DFT results

At the r2SCAN meta-GGA level, HfTaNbWC4 (Cm) (-0.5% uniaxial strain along [001]) shows a DOS within ~0.2 eV of EF of 0.296 states/eV per atom, a ΔE vs. the undeformed cell of 0.448 meV atom⁻¹ and a uniaxial stress σ (positive in tension) of -2.558 GPa.
At the MACE-MPA-0 (machine-learned potential) level, InCo2U (Fm-3m) shows a mean atomic volume of 17 Å³/atom.
According to DFT-LDA, Co2Ag3Al3 (P4/mmm) (at 2.5 GPa) has a DOS within ~0.2 eV of EF of 0.516 states/eV per atom, a spin polarization near the Fermi level of 5.48 % and a maximum site-projected spin moment of 0.280 Bohr magnetons.
According to GGA-PBEsol, B-type scandium(III) oxide has a mean atomic volume of 11 Å³/atom. Experiment gives Sc2O3 (Ia-3) a volume of 11.80 Å³/atom (diffraction).
At the GGA-PBEsol level, a two-dimensional (2D) nanosheet of HfSn2S6 (in the unit cell of Sn2PtS6) shows an electron affinity (EA) of 5.5 eV.
According to HSE06+BSE, AlBiBr6 (R-3) has a ground-state direct-exciton binding energy of 0.511 eV, an energy of the first bright exciton of 2.964 eV, an absorption edge at α = 10 μm⁻¹ of 2.866 eV, a reflectance at 589 nm of 20.46 % and a real refractive index (589 nm) of 2.652.
According to GGA-PBEsol, MnCo2Se4 (C2/m) has a mean atomic volume of 16 Å³/atom.
According to r2SCAN meta-GGA, ZrSi5Ge6 (C222) has a crystallographic density Dx of 4.073 g/cm^3, a ⟨dNN⟩ of 2.430 Å, a unit-cell edge length a of 5.614 Å, a unit cell dimension b of 17.15 Å, a lattice parameter c of 5.652 Å and a mean distance d_avg of the 4 nearest atoms from the Zr site of 2.626 Å.
According to GGA-PBEsol, GaFeLu2C (P4/mmm) has a formation enthalpy of -0.5 eV atom⁻¹.
At the HSE12s level, ordered In0.5Al0.5P0.5Sb0.5 (P21/m) (biaxial ε∥ = +2%, (001) plane) shows a DOS within ~0.2 eV of EF of 0.248 states/eV per atom and an average in-plane normal stress (+ tensile, − compressive) of 1.546 GPa.
According to GGA-PBEsol, AlRhTa4 (I422) (remark: without LO-TO splitting) has a top zone-centre optical mode of 438 1/cm.
According to GGA-PBEsol, AlIn2YP4 (I4/mmm) has a mean atomic volume of 20 Å³/atom.
At the r2SCAN meta-GGA level, bismuth orthoniobate (BiNbO4) (Cmc21) (+2% [010] uniaxial strain, lateral dimensions fixed) shows a ⟨dNN⟩ of 2.020 Å, a minimum first-shell coordination distance d_min of Nb of 1.850 Å and a maximum first-shell bond length around niobium of 2.211 Å.
According to GGA-PBEsol, lanthanum carbide (LaC2) (Fm-3m) (in the unit cell of LaN2) has a DOS within ~0.2 eV of EF of 0.862 states/eV per atom and a mean Fermi velocity ⟨vF⟩ of 5.166 10⁵ m/s.
At the GGA-PBEsol level, YScO3 (Pnma) shows a mean atomic volume of 12 Å³/atom.
At the PET-OMat-S (machine-learned potential) level, RuCoSb2 (P21/m) shows a lowest Γ-point phonon frequency excluding acoustic modes (imaginary reported as negative) of 83.25 1/cm.
According to DD-r2SCANH, C7H10O5 (P21) (at 6 GPa) has a calculated band gap of 8.4 eV.
At the GGA-PBEsol level, GaSiO3 (P-31m) shows a c13 of 69.87 GPa, a c33 of 210.4 GPa, a c44 of 41.65 GPa, a νH of 0.286, a longitudinal wave speed cL in a polycrystal of 7.685 km s⁻¹ and a transverse elastic wave velocity in the polycrystal of 4.205 km s⁻¹.
According to SevenNet-0 (machine-learned potential), ordered Hg0.8Zn0.2S0.8Se0.2 (R3m) has a c44 of 10.26 GPa, a νH of 0.381, a longitudinal wave speed cL in a polycrystal of 3.085 km s⁻¹, a transverse elastic wave velocity in the polycrystal of 1.355 km s⁻¹ and a θD^el of 152.9 K.
At the rVV10 level, C14H4Te12 (P-1) (remark: doubtful: the gap is so narrow that the bands may be crossed or inverted) shows a calculated direct gap Eg,dir of 0.404 eV.
According to r2SCAN meta-GGA, Cu3RuMg4 (P4/mmm) has a DOS within ~0.2 eV of EF of 0.332 states/eV per atom, an isotropic shear modulus μ (Hill approximation) of 43.27 GPa, an aggregate Young's modulus Y (VRH) of 111.7 GPa, a c11 of 175.8 GPa, a c12 of 17.39 GPa and a c13 of 71.63 GPa.
According to GGA-PBEsol, Ac2HfN2S2 (I4/mmm) (+3% uniaxial strain along [001], other dimensions held) has a calculated direct gap Eg,dir of 0.951 eV.
According to HSE06 hybrid DFT, C20H8Cl2Mn2O8S2 (P-1) has a calculated band gap of 3.2 eV.
According to r2SCAN meta-GGA, ZrHf2GeS8 (Cmmm) has a formation enthalpy of -1.3 eV atom⁻¹.